[SevenNet-0 (machine-learned potential)] cubic ordered Ca0.5Sr0.5TiO3 (Fm-3m, cubic): shear modulus (Hill average) = 98.99 GPa, Young's modulus (Hill average) = 249.1 GPa, elastic constant C11 = 313.0 GPa, elastic constant C12 = 101.3 GPa, elastic constant C44 = 94.66 GPa, Poisson's ratio (Hill average) = 0.258
[PET-MAD-S 1.6 (machine-learned potential)] trigonal MgCd2PAs (P3m1, trigonal): shear modulus (Hill average) = 17.09 GPa, Young's modulus (Hill average) = 46.93 GPa, elastic constant C11 = 97.30 GPa, elastic constant C12 = 60.33 GPa, elastic constant C13 = 34.88 GPa, elastic constant C33 = 101.6 GPa
[LAK] cubic FeSi (Pm-3m, cubic): shear modulus (Hill average) = 123.8 GPa, Young's modulus (Hill average) = 321.4 GPa, energy relative to the P213 structure = 15.62 meV/atom, Poisson's ratio (Hill average) = 0.297, longitudinal speed of sound in a polycrystal = 7.981 km/s, transverse speed of sound in a polycrystal = 4.286 km/s; vs measured: FeSi (P213): shear modulus 116.5 GPa (ultrasonic interferometry with synchrotron X-rays), Young's modulus 310 GPa
[PET-OMat-S (machine-learned potential)] rhombohedral ordered CdS0.2Se0.8 (R3m, rhombohedral): shear modulus (Hill average) = 15.56 GPa, Young's modulus (Hill average) = 41.93 GPa, elastic constant C11 = 70.82 GPa, elastic constant C12 = 34.88 GPa, elastic constant C13 = 30.84 GPa, elastic constant C33 = 76.65 GPa
[r2SCAN] NaSbSe2 (R-3m), on the lattice of NaAsSe2: shear modulus (Hill average) = 32.61 GPa, Young's modulus (Hill average) = 83.99 GPa, elastic constant C11 = 121.1 GPa, elastic constant C12 = 42.48 GPa, elastic constant C13 = 46.17 GPa
[PBEsol] cubic ordered Na0.5Li0.5TaO3 (Fm-3m, cubic), at 2.5 GPa: shear modulus (Hill average) = 114.7 GPa, Young's modulus (Hill average) = 293.2 GPa, elastic constant C11 = 502.5 GPa, elastic constant C12 = 78.13 GPa, elastic constant C44 = 74.07 GPa
[PET-OMat-S (machine-learned potential)] trigonal ordered W0.5Mo0.5Al5 (P312, trigonal): shear modulus (Hill average) = 100.8 GPa, Young's modulus (Hill average) = 244.7 GPa, elastic constant C11 = 258.4 GPa, elastic constant C12 = 73.86 GPa, elastic constant C13 = 81.54 GPa, elastic constant C33 = 296.4 GPa
[PBEsol+D3] tetragonal ordered LiCl0.2Br0.8 (I4/mmm, tetragonal): shear modulus (Hill average) = 23.75 GPa, Young's modulus (Hill average) = 57.28 GPa, elastic constant C11 = 63.68 GPa, elastic constant C12 = 17.51 GPa, elastic constant C13 = 15.60 GPa